{"compound": "Co5 Cu1 Ta6", "space_group": "Immm, No. 71", "method": "DFT-PBEsol", "magnetic moment per atom [μB per atom]": 0.68}
{"compound": "Ge1 Sc2 Te4", "space_group": "I4̄m2, No. 119", "method": "DFT (LDA)", "remark": "doubtful: it includes the strain energy of another functional's geometry", "ΔHf [eV/atom]": -0.81}
{"compound": "alpha-tellurium dioxide", "system": "+3% biaxial strain in the (001) plane", "method": "hybrid DFT (HSE06)", "remark": "doubtful: two programs disagree under PBEsol", "directionally averaged hole effective mass (harmonic mean) [m0]": 5.191}
{"compound": "Ag1 Au1 Co1 Pt1 Sn4", "space_group": "Cm, No. 8", "method": "DFT-PBEsol", "ΔHf [eV/atom]": -0.23}
{"compound": "Mg2BeCd2HgTe6", "space_group": "Pm", "method": "DFT (r2SCAN)", "electron band mass [m0]": 0.15}
{"compound": "scandium digermanide (ScGe₂)", "space_group": "Cmcm, No. 63", "system": "+3.38% shear strain between [100] and [001]", "method": "HISS", "calculated Eg [eV]": 0.00, "measured": "unstrained ScGe2 (Cmcm): band gap = 0 eV (a metal, no gap)"}
{"compound": "F6 Sr1 V1", "space_group": "R3̄m, No. 166", "method": "SevenNet-l3i5 (machine-learned potential)", "remark": "without LO-TO splitting", "ω_max(Γ) [cm^-1]": 572}
{"compound": "Be1 Cu4 S5", "space_group": "R3m, No. 160", "system": "+1% biaxial strain in the (11-20) plane", "method": "DFT (r2SCAN)", "DOS near EF (about ±0.2 eV) [states/eV per atom]": 0.637, "E(ε) − E(0) [meV atom⁻¹]": 1.308, "direction-averaged in-plane stress σip (positive for tension) [GPa]": 1.370}
{"compound": "Y4Hf3Si3O18", "space_group": "Cm", "method": "DFT (r2SCAN)", "directionally averaged hole effective mass (harmonic mean) [m0]": 1.674}
{"compound": "Co2 Ge3 Zr1", "space_group": "I4/mmm, No. 139", "system": "-2% biaxial strain in the (001) plane", "method": "PET-OMat-S (machine-learned potential)", "volume [Å3/atom]": 15.2}
{"compound": "MoGaOF2", "space_group": "P4/mmm", "method": "MS0", "remark": "doubtful", "magnetic moment per atom [μB per atom]": 0.22}
{"compound": "Mg3Y3PtCu2", "space_group": "P-62m", "system": "at 2 GPa", "method": "OFR2", "volume [Å3/atom]": 20.3}
{"compound": "B4 Cr1 Ti3", "space_group": "R3̄m, No. 166", "method": "DFT (r2SCAN)", "lattice constant a [Å]": 3.129, "unit cell dimension c [Å]": 30.61, "ρ_calc [g/cm3]": 4.585, "average nearest-neighbor distance [Å]": 2.192}
{"compound": "Al3 Co2 Hf1 Ni2", "space_group": "P4̄m2, No. 115", "method": "DFT (r2SCAN)", "ρ_calc [g/cm3]": 8.165, "average nearest-neighbor distance [Å]": 2.508, "lattice constant a [Å]": 4.126, "unit cell dimension c [Å]": 5.909, "average distance from the Al site to its first coordination shell [Å]": 2.604}
{"compound": "Hf1 O1 Zr2", "space_group": "C2, No. 5", "method": "CHGNet 0.3.0 (machine-learned potential)", "volume [Å3/atom]": 17.9}
{"compound": "Mg1 Pb1 S1 Se1", "space_group": "R3m, No. 160", "system": "R3m order with 25% unlike pairs", "method": "SevenNet-0 (machine-learned potential)", "bulk modulus [GPa]": 58}
{"compound": "ZrTe3", "space_group": "Cmcm", "system": "at 4.5 GPa", "method": "HSE06+D3(BJ)", "calculated Eg [eV]": 0.00, "measured": "ZrTe3 (monoclinic, P21/m) at ambient pressure: band gap = 0 eV (a metal, no gap)"}
{"compound": "Ge1 O4 Si1", "space_group": "Fdd2, No. 43", "system": "-1.5% uniaxial strain along [001]", "method": "DFT (r2SCAN)", "largest Si–ligand distance in the first coordination shell [Å]": 1.625, "mean transverse strain ε_trans [%]": 0.633}
{"compound": "Al1 In1 Sb2", "space_group": "P6₃mc, No. 186", "method": "r2SCAN+D3(BJ)", "calculated Eg [eV]": 0.00}
{"compound": "La3 N6 Ni2", "space_group": "I4/mmm, No. 139", "system": "at 1.5 GPa", "method": "MS-B86bl", "remark": "doubtful: the average over energy may be far from the value at the Fermi level itself, and can even change the other way", "DOS near EF (about ±0.4 eV) [states/eV per atom]": 0.507}
{"compound": "TiPt2Al", "space_group": "P4/mmm", "method": "optB88-vdW", "min. optical phonon freq. at Γ (imag. as negative) [cm^-1]": 74.09}
{"compound": "Heusler FeCo2Ge", "space_group": "Fm-3m", "system": "+2% biaxial strain in the (001) plane, other dimensions held", "method": "DFT-PBEsol", "magnetic moment per atom [μB per atom]": 1.37, "measured": "unstrained FeCo2Ge (Heusler, Fm-3m): saturation moment per atom = 1.48 μB"}
{"compound": "Si2 Sn1 Ti5", "space_group": "I4/mcm, No. 140", "method": "MS1", "remark": "doubtful: it includes the strain energy of another functional's geometry", "ΔHf [eV/atom]": -0.59}
{"compound": "F6 In1 Pd1", "space_group": "P1̄, No. 2", "system": "-1.2% uniaxial strain along [100]", "method": "AM05", "remark": "doubtful: the average over energy may be far from the value at the Fermi level itself, and can even change the other way", "DOS near EF (about ±0.2 eV) [states/eV per atom]": 0.605}